Compound & Symmetry & Theory & Cell volume per atom [Å³ per atom] & measured \\
\hline
CaMgSi & Pnma, #62 & r2SCAN0 & 22.8 & volume 22.93 Å³/atom (296 K, diffraction) \\